Calculated properties

## intermetallic FeCoNi2 (Pmmm, orthorhombic), biaxially strained by -1% in the (001) plane
LDA results
electronic density of states near the Fermi level (within about 0.2 eV): 0.844 states/eV per atom
Fermi velocity averaged over the Fermi surface: 2.910 10⁵ m/s
spin polarisation in the vicinity of the Fermi level: -65.18 %
highest spin moment of any atom: 2.754 Bohr magnetons

## La3TiO6 (lanthanum titanium oxide) (Pm, monoclinic)
MACE-MPA-0 (machine-learned potential) results
average volume per atom: 15.4 Å3/atom

## bismuth sulphide (Bi2S3) (Pnma, orthorhombic), fixed Bi2Se3 cell
SCAN results
electron effective mass m*: 0.36 m_e

## zirconium disulphide (ZrS2) (P-3m1, trigonal)
LDA results
electron effective mass m*: 0.52 m_e

## Cu2CdSnO4 (copper cadmium tin oxide) (P-3m1, trigonal), under 16 GPa
LDA (VWN) results
total magnetic moment per atom: 0.00 μB per atom

## ordered Mg0.5Zn0.5 (Pm-3m, cubic)
PBEsol results
electronic density of states near the Fermi level (within about 0.2 eV): 0.317 states/eV per atom
Fermi velocity averaged over the Fermi surface: 12.91 10⁵ m/s

## zinc-blende hafnium(IV) carbide, ε_[111] = +2.4%, uniaxial
PW91 results
average volume per atom: 16.3 Å3/atom

## magnesium germanium nitride (MgGeN2) (P3m1, trigonal), biaxially strained by +1% in the (0001) plane
PBEsol results
unit-cell edge length a: 3.241 Å
lattice constant c: 5.343 Å
ρ: 4.269 g/cm3
avg. NN distance r_NN: 1.883 Å
shortest center-to-vertex distance in the Ge coordination polyhedron: 1.762 Å
maximum distance from Ge to its first-shell neighbors: 2.010 Å
experiment: unstrained MgGeN2 (Pna21): density 4.41 g/cm³ (X-ray density, X-ray powder diffraction)

## Ge2O6Ti (C2, monoclinic)
PBE results
remark: doubtful: it includes the strain energy of another functional's geometry
ΔE_f: -2.03 eV/atom

## weberite-type AlF7Na2Ni
PBEsol results
remark: doubtful
electron effective mass m*: 4.37 m_e

## HfSi (Cmmm), on the lattice of TiSi
PBE results
v_t (polycrystal): 2.809 km s⁻¹
Debye temperature from elastic constants: 383.7 K

## CdGaGeH (P3m1, trigonal)
PBE results
remark: doubtful
avg. NN distance r_NN: 2.108 Å

## SnGeSe2 (R-3m), +2.4% biaxial strain in the (0001) plane
CHGNet 0.3.0 (machine-learned potential) results
average volume per atom: 25.3 Å3/atom

## MoReS7SeV2, 2D slab
HSEsol results
remark: doubtful
IP: 6.02 eV

## intermetallic Re2AuGa (P4/mmm, tetragonal)
PBEsol results
electronic density of states near the Fermi level (within about 0.2 eV): 0.750 states/eV per atom
Fermi velocity averaged over the Fermi surface: 4.682 10⁵ m/s

## LaYAl2O6 (lanthanum yttrium aluminum oxide) (I-42m, tetragonal), biaxially strained by +3% in the (001) plane
SevenNet-0 (machine-learned potential) results
strain energy: 16.32 meV atom⁻¹
mean in-plane stress (negative in compression): 7.731 GPa

## Ge3Si7Sn4 (R3m, rhombohedral), under 4.5 GPa
r2SCAN results
(V − V_0)/V_0: -5.674 %

## Ba2ZrTiO6 (barium zirconium titanium oxide) (P4/mmm, tetragonal), biaxially strained by +1% in the (001) plane
rigid-ion Morse (force field) results
average volume per atom: 13.9 Å3/atom

## K2NaAsCl6 (Fm-3m), at 4 GPa
PET-MAD-S 1.6+D3(BJ) (machine-learned potential) results
average volume per atom: 23.8 Å3/atom

## Ge2Sc2Te5 (P-3m1, trigonal), biaxially strained by +1.2% in the (0001) plane
rVV10 results
strain energy: 2.091 meV atom⁻¹
mean in-plane stress (negative in compression): 0.923 GPa

## AlB3N2As2 (P3m1)
PBE results
remark: doubtful: it includes the strain energy of another functional's geometry
ΔE_f: -0.18 eV/atom

## Nb3WO8 (P2/m)
PET-MAD-S 1.6 (machine-learned potential) results
lowest ω_opt(Γ) (< 0 if imaginary): 79.36 1/cm

## O6RbRu2Sb (P4/mmm, tetragonal)
SevenNet-l3i5 (machine-learned potential) results
ΔE_f: -0.91 eV/atom

## B2 AuZn (Pm-3m), at 12 GPa
PBEsol results
electronic density of states near the Fermi level (within about 0.2 eV): 0.224 states/eV per atom
Fermi velocity averaged over the Fermi surface: 14.87 10⁵ m/s
T_m: 1236 K
experiment: AuZn (Pm-3m) at ambient pressure: melting point 760 °C

## Ge4SSe2Te (Pm, monoclinic)
PBE results
directionally averaged hole effective mass (harmonic mean): 0.487 m_e

## Al5AsC3 (P6_3mc, hexagonal)
PET-MAD-S 1.6 (machine-learned potential) results
elastic constant C44: 55.35 GPa

## Zr2PtSe6 (zirconium platinum selenide), 2D slab
BLYP results
EA: 4.35 eV

## intermetallic CaPd5 (P6/mmm, hexagonal)
PBEsol results
average volume per atom: 17.5 Å3/atom
experiment: volume 16.15 Å³/atom (diffraction)

## Ag2TlVF7 (silver thallium vanadium fluoride) (Imma, orthorhombic)
PBE+U results
total magnetic moment per atom: 0.12 μB per atom

## NaLaHf2O6 (sodium lanthanum hafnium oxide) (Fm-3m, cubic)
PBE results
remark: doubtful
directionally averaged hole effective mass (harmonic mean): 1.500 m_e

## BiSbSe4Sn (R3m, rhombohedral)
LDA results
remark: doubtful: it includes the strain energy of another functional's geometry
ΔE_f: -0.29 eV/atom

## InAlO3 (indium aluminum oxide) (R32, rhombohedral)
PBE results
remark: without LO-TO splitting
ω_max(Γ): 651 1/cm